First-principles data

With PET-MAD-S 1.6+D3(BJ) (machine-learned potential), we obtain for β-NaFeO2-type ZnGeN$_2$(0 1 0) surface (9.7 Å film) an E$_{surf}$ of 2.09 J/m^2.

Calculations on rhombohedral AgBiAsI(11$\bar{2}$0) surface (R3m) (6.2 Å film) with DFT-PBE yield an E$_{surf}$ of 0.25 J/m^2.

With PBE0, we obtain for tetragonal SrCu$_2$S$_2$ (I4/mmm) a computed widest DOS gap near the Fermi level E$_F$ of 2.712 eV and a computed E$_{gap}$ (HOMO-LUMO) of 2.712 eV.

Calculations on the (11-20) surface of PbSi5 (P3m1) (8.0 Å film) with DFT-PBEsol yield an E$_{vac}$ − E$_{VBM}$ of 4.86 eV.

With DFT-PBEsol, we obtain for B19 TiPt(0 0 1) surface (19.3 Å film) a density of states within about 0.2 eV of the Fermi energy of 1.004 states/eV per atom.

With LAK, we obtain for the neutral point defect V$_{\mathrm{Sn}}$ (next to 1 Ge and 3 Si) in trigonal ordered Sn$_{0.5}$Ge$_{0.25}$Si$_{0.25}$ (P3m1) (32-atom cell, from the pure elements) (remark: doubtful: it includes the strain energy of another functional's geometry) a ΔE$_f$ of 2.77 eV.

With r2SCAN+rVV10, we obtain for the point defect Al$_{\mathrm{Pb}}$ in β-PbO (1 in 16) (remark: doubtful: it includes the strain energy of another functional's geometry) a substitution energy E$_{sub}$ of -1.72 eV.

Calculations on a 2D form of rhombohedral MoS$_2$ (4 layers) with non-SCC DFTB+LJ (tight binding) yield an electron effective mass of 0.60 m_0.

With HSE06@PBE, we obtain for A-type Y$_2$O$_3$(11$\bar{2}$0) surface (7.3 Å film) an E$_{vac}$ − E$_{VBM}$ of 5.59 eV.

With rSCAN, we obtain for the neutral point defect V$_{\mathrm{Y}}$ in tetragonal YB$_4$ (P4/mbm) (40-atom cell, Y-rich) (remark: doubtful: it includes the strain energy of another functional's geometry) a ΔE$_f$ of 4.71 eV.

Calculations on P substituting for Se (site 1 of 4) in NbW2MoSe8 (Pmm2) (1 in 16) with PBE+D3(BJ) yield a substitution energy E$_{sub}$ of 1.18 eV.

With r2SCAN+rVV10, we obtain for rock salt PbTe(0 0 1) surface (Fm$\bar{3}$m) (9.8 Å film) a computed bandgap of 1.10 eV. Experimentally, bulk PbTe (rock salt, Fm-3m) has a band gap of 0.19 eV (4 K, earlier experiment).

With DFT-PBE, we obtain for the (100) surface of Cd3F2Br4 (I4/mmm) (4.1 Å film) an E$_{vac}$ − E$_{CBM}$ of 4.97 eV.

With optB88-vdW, we obtain for a 2D form of 3R-WS$_2$ (R3m) (5 layers) (remark: doubtful) an E$_{vac}$ − E$_{VBM}$ of 5.20 eV. As measured, WS2 (R3m) has an ionisation energy of 5.74 eV (film, 1 layer).

Calculations on the neutral point defect Ta$_{\mathrm{Nb}}$ in hexagonal ordered Ta$_{0.5}$Nb$_{0.5}$C (P$\bar{6}$m2) (32-atom cell) with DFT-PBE (remark: doubtful: the k-mesh, or the interpolation on it, may be too coarse) yield a density of states within about 0.4 eV of the Fermi energy of 0.383 states/eV per atom.

With DFT-PBE, we obtain for AlWRu (P3m1) a density of states within about 0.4 eV of the Fermi energy of 0.705 states/eV per atom.